compound & symmetry & case & method & theoretical lowest direct band-gap energy E$_{dir}$ [eV] & measured \\
\hline
monoclinic InTaO$_4$ (001) & - & d$_{slab}$ = 7.8 Å & HSE06@PBE & 4.335 & - \\
2H-ZnSe (11$\bar{2}$0) & - & d$_{slab}$ = 4.0 Å & HSE06@PBE & 3.741 & bulk ZnSe (wurtzite, P63mc): band gap = 2.8 eV (300 K, direct) \\
wurtzite AlN & P63mc & (10-10) surface, 13.5 Å film & rSCAN & 3.263 & bulk AlN (wurtzite, P63mc): band gap = 6.2 eV (300 K, direct) \\
orthorhombic GeSe & - & 2D slab, 3-layer slab & rev-vdW-DF2 & 0.918 & GeSe (Pnma): smallest direct gap = 1.52 eV (nanostructure, 4 layers, diffuse reflectance) \\
CuInSe$_2$ (100) & No. 31 & d$_{slab}$ = 6.2 Å & HSE06 hybrid DFT & 1.419 & bulk CuInSe2 (chalcopyrite, I-42d): band gap = 1.0 eV (298 K) \\
InAl$_2$Sb$_3$ & No. 156 & - & PW91 & 1.054 & - \\
MgO (110) & No. 225 & d$_{slab}$ = 7.4 Å & HSE06@PBE & 3.530 & bulk MgO (Fm-3m): band gap = 7.83 eV \\
In2PSb & - & (11-20) film, about 9 Å thick ({110} on the underlying cubic axes) & DFT (PBE) & 0.858 & - \\